First-principles data

formula, symmetry, system, theory, remark, result, experimental value
HfAl, P-6m2, on the lattice of TiAl, r²SCAN, -, density of states within about 0.2 eV of the Fermi level 0.938 states/eV per atom; mean Fermi velocity 4.219 10⁵ m/s, -
monoclinic Sr2HfRuO6, C2/m, -, r²SCAN+rVV10, -, density of states within about 0.2 eV of the Fermi level 0.282 states/eV per atom; spin polarisation near the Fermi level -100 %; largest spin moment on one atom 1.486 μB, -
Ag6InSn, P4/mmm, -4.5% biaxial strain in the (001) plane, LDA, -, density of states within about 0.2 eV of the Fermi level 0.292 states/eV per atom, -
CuPt-type Ga2AsSb, -, -, LDA, -, density of states within about 0.2 eV of the Fermi level 0.023 states/eV per atom, -
monoclinic WTi, P2_1/m, on the lattice of WMo, GGA-PBEsol, -, "density of states within about 0.2 eV of the Fermi level 1.183 states/eV per atom; mean Fermi velocity 3.419 10⁵ m/s; Drude plasma energy (mean over directions) 5.630 eV; resistivity times mean free path, ρλ (mean over directions) 6.841 10⁻¹⁶ Ω m²", -
monoclinic HfZrSe2Te2, Pm, "+2% uniaxial strain along [010], other dimensions held", PBE+D3(BJ), -, "density of states within about 0.2 eV of the Fermi level 0.184 states/eV per atom; energy relative to the unstrained cell 2.756 meV/atom; uniaxial stress, positive in tension 1.721 GPa", -
rhombohedral Cd2PF, R-3m, -, GGA-PBE, -, density of states within about 0.2 eV of the Fermi level 0.185 states/eV per atom; mean Fermi velocity 4.438 10⁵ m/s, -
vanadium ditelluride, -, "two-dimensional crystal, on the lattice of CrTe2", GGA-PBEsol, doubtful, density of states within about 0.2 eV of the Fermi level 0.615 states/eV per atom; spin polarisation near the Fermi level 10.29 %, -
SrRuO3, I4/mcm, "-3% biaxial strain in the (001) plane, other dimensions held", GGA-PBEsol, -, density of states within about 0.2 eV of the Fermi level 0.576 states/eV per atom; spin polarisation near the Fermi level -12.72 %; largest spin moment on one atom 0.710 μB, "unstrained SrRuO3 (Pnma): ordered moment = 1.4 μB (for Ru, neutron powder diffraction)"
Si2CGe, P3m1, -, GGA-PBEsol, -, density of states within about 0.2 eV of the Fermi level 0.265 states/eV per atom; mean Fermi velocity 5.657 10⁵ m/s, -
tetragonal Sr2TiRuO6, I4/m, -1.2% biaxial strain in the (001) plane, rev-vdW-DF2, -, density of states within about 0.2 eV of the Fermi level 0.275 states/eV per atom; spin polarisation near the Fermi level -66.56 %; largest spin moment on one atom 1.369 μB, -
hexagonal NiFe, P-6m2, -, r²SCAN, -, density of states within about 0.2 eV of the Fermi level 0.741 states/eV per atom; mean Fermi velocity 3.740 10⁵ m/s; spin polarisation near the Fermi level -64.41 %; largest spin moment on one atom 2.764 μB, "Fe0.5Ni0.5 (alloy, Fm-3m): ordered moment = 2.54 μB (single crystal, for Fe, 300 K, disordered, neutron scattering)"
hexagonal Sc4CdPb, P-6m2, +2% uniaxial strain along [1-100], GGA-PBEsol, -, "density of states within about 0.2 eV of the Fermi level 1.380 states/eV per atom; energy relative to the unstrained cell 1.835 meV/atom; uniaxial stress, positive in tension 1.388 GPa", -
orthorhombic Sn3Ge3Si4, Imm2, -1.5% biaxial strain in the (001) plane, GGA-PBE, -, "density of states within about 0.2 eV of the Fermi level 0.093 states/eV per atom; energy relative to the unstrained cell 4.026 meV/atom; mean in-plane stress, positive in tension -1.627 GPa", -
GaAlNAs, Pmm2, -, PW91, -, density of states within about 0.2 eV of the Fermi level 0.121 states/eV per atom, -
tetragonal SiTi, I-4m2, on the lattice of SiGa, WC, -, density of states within about 0.2 eV of the Fermi level 0.417 states/eV per atom; mean Fermi velocity 3.809 10⁵ m/s, -